Computed values

When La2FeCoO6 (R-3) is calculated with DFT-r2SCAN, the largest spin moment on one atom is 3.880 μB. When MnPd3S4 (P4_2/m, no. 84) is calculated with DFT-HSE06, the largest spin moment on one atom is 4.443 μB. We ran DFT (LDA) on GaCoV3Se8 (R3m, no. 160) and found that its largest spin moment on one atom is 0.584 μB. When EuRbO2 (R-3m, no. 166) is calculated with DFT-HSE06, the largest spin moment on one atom is 5.987 μB. When MnO2 (manganese dioxide) (Fd-3m, no. 227) is calculated with r²SCAN+rVV10 (remark: not the ground state), the largest spin moment on one atom is 2.699 μB. As measured, MnO2 (P42/mnm) has an ordered moment of 2.34 μB (for Mn). We ran DFT-r2SCAN on U2SiGeO8 (I-4, no. 82) and found that its largest spin moment on one atom is 1.736 μB. When the (11-20) surface of NiInO3 (R3c, no. 161) (7.8 Å thick) is calculated with HISS, the largest spin moment on one atom is 1.117 μB. We ran DFT-PBEsol on a Cd dopant on a Mn site in A-site-ordered perovskite Al4Mn3YO12 (substitution level 1/6) (remark: not the ground state) and found that its largest spin moment on one atom is 3.622 μB. When As substituting for O (site 2 of 3) in Fe3O4 (Cmcm) (1 in 24) is calculated with MS-B86bl, the largest spin moment on one atom is 3.875 μB. We ran vdW-DF-C09 on Cr2ReO6 (P4_2/mnm, no. 136) and found that its largest spin moment on one atom is 2.663 μB. When it is measured, the ordered moment is 1.63 μB (for Cr, 2 K, neutron powder diffraction). When a Re dopant on a Ge site in LiNbO3-type zinc metagermanate (R3c, no. 161) (substitution level 1/8) is calculated with DFT (LDA) (remark: doubtful: differences from other cells or methods may come from unequal k-meshes, smearings or other settings), the largest spin moment on one atom is 2.003 μB. We ran HISS on a neutral vacant Pd site (site 3 of 5) in Pd14CrTe (P4/mmm, no. 123) (simulation box of 32 atoms) and found that its largest spin moment on one atom is 3.781 μB. We ran sX-LDA on Cs2NaMnH6 (P-3m1) and found that its largest spin moment on one atom is 2.685 μB. We ran LDA (VWN) on NiLi2O2 (P-3m1, no. 164) and found that its largest spin moment on one atom is 1.510 μB. We ran DFT-HSE06 on VO2 (vanadium dioxide) (Pbca, no. 61) and found that its largest spin moment on one atom is 0.858 μB. When Ho2CN2O2 (P-3m1, no. 164) is calculated with DFT-HSE06, the largest spin moment on one atom is 3.946 μB.